r2SCAN+U gives lithium nickel vanadate (LiNiVO<sub>4</sub>) [Imma] an oxidative stability limit versus lithium of 4.01 V, a cathodic limit vs. Li of 2.57 V, a gravimetric capacity from lithium released in the initial oxidation step of 148 mAh/g and a Q<sub>red</sub> (first step, Li uptake) of 106 mAh/g.
r²SCAN predicts that Mn<sub>2</sub>NaP<sub>2</sub> [I4/mmm] has a shear modulus G of 33 GPa and a Young's modulus E of 75 GPa.
r2SCAN+U+rVV10 gives SrGdMnO4 [I4mm] (remark: the magnetic order is undecided) a net magnetization of 0.00 μB/atom.
HSEsol predicts that yttrium sesquitelluride (Y<sub>2</sub>Te<sub>3</sub>) [Fddd] has a theoretical bandgap energy of 1.07 eV.
r2SCAN+rVV10 predicts that CdO<sub>4</sub>Rb<sub>6</sub> [P6<sub>3</sub>mc] has an E<sub>f</sub> of -1.24 eV/atom.
r²SCAN gives KMoF4 [C2] a theoretical lowest direct bandgap of 2.51 eV.
r2SCAN+rVV10 gives LBO (LBO) a shear modulus G of 50 GPa and a Young's modulus E of 126 GPa.
PBE gives AsClSr [Pnma] a net magnetization of 0.00 μB/atom.
r2SCAN+rVV10 gives CsCu<sub>4</sub>Se<sub>3</sub> [P4/mmm] a net magnetization of 0.00 μB/atom.
r²SCAN gives Ni4CuZnSi2 [P4/mmm] a V/N of 10.9 A^3/atom.
r2SCAN+rVV10 gives F<sub>8</sub>PtSn [C2] an E<sub>f</sub> of -2.01 eV/atom.
When TlCl (Pm-3m) is measured, the volume is 29.68 Å³/atom (diffraction). PBE gives thallous chloride (TlCl) [Fm-3m] a V/N of 34.8 A^3/atom.
PBE predicts that Re3P [I-42m] has a shear modulus G of 77 GPa and a Young's modulus E of 212 GPa.
r²SCAN predicts that aluminum orthophosphate (AlPO<sub>4</sub>) [C2] has a net magnetization of 0.00 μB/atom.
r²SCAN gives K<sub>2</sub>Mn<sub>3</sub>S<sub>4</sub> [Cm] a site magnetic moment (max.) of 4.00 μB, a magnetisation μ<sub>0M</sub> of 0.00 T and a FM stabilisation energy against the most favourable competing order of -313 meV per magnetic atom.
r²SCAN gives nitrate of soda (NaNO<sub>3</sub>) [C2/c] an electronic contribution to the dielectric constant from r2SCAN of 2.13.
r²SCAN predicts that Au<sub>5</sub>LaSb<sub>2</sub> [R3] has a shear modulus G of 20 GPa and a Young's modulus E of 55 GPa.
r2SCAN+U predicts that lithium chromite (LiCrO<sub>2</sub>) [Cmc2<sub>1</sub>] has a mass per unit volume of 4.27 g/cm^3 and an energy above the convex hull of competing phases of 18 meV per atom.
r²SCAN predicts that ordered Rb<sub>0.4</sub>Na<sub>0.6</sub>N<sub>3</sub> [P-1] has a V/N of 16.6 A^3/atom.
vdW-DF3-opt2 gives RaSr2I2Br4 [P-3m1] a net magnetization of 0.00 μB/atom.
HSE06 predicts that ordered Cs<sub>0.5</sub>Li<sub>0.5</sub>ScS<sub>2</sub> [R-3m] has a theoretical lowest direct bandgap of 3.49 eV.
r²SCAN predicts that BeHIrLa [P4/nmm] has a shear modulus G of 21 GPa and a Young's modulus E of 58 GPa.
r2SCAN+U predicts that CaCrF<sub>6</sub>Rb<sub>2</sub> [I4<sub>1</sub>md] has a mass per unit volume of 3.81 g/cm^3.
r2SCAN+rVV10 gives Cs<sub>2</sub>HfHgPo<sub>4</sub> [I-42m] a net magnetization of 0.00 μB/atom.
r²SCAN gives Ba2TaMoO6 [P4/mmm] a V/N of 13.7 A^3/atom.
In the lab, KCoF3 (perovskite, Pm-3m) shows a density of 3.82 g/cm³. r2SCAN+U gives potassium cobalt trifluoride (KCoF<sub>3</sub>) [Pm-3m] a mass per unit volume of 3.84 g/cm^3 and an energy above the convex hull of competing phases of -28 meV per atom.
r2SCAN+rVV10 gives KLiMgSe<sub>2</sub> [I-4m2] a mass per unit volume of 3.09 g/cm^3, an energy above the convex hull of competing phases of -18 meV per atom and a cohesive energy per atom of 3.42 eV/atom.
DD-r2SCANH with spin-orbit coupling predicts that H<sub>2</sub>O<sub>12</sub>S<sub>3</sub>Sr<sub>2</sub> [P-1] has a DD-r2SCANH minimum direct gap minus fundamental gap of 0.02 eV.
r²SCAN gives Na<sub>2</sub>O<sub>3</sub>P [C2/m] a V/N of 13.0 A^3/atom.
r2SCAN+D3 gives Cu3PSe3S [Pmn21] an E<sub>f</sub> of -0.23 eV/atom.
HSE06 gives AsLiMg [F-43m] a theoretical bandgap energy of 1.94 eV.
r²SCAN gives Ti4TcB2As [I4/mcm] a theoretical bandgap energy of 0.00 eV.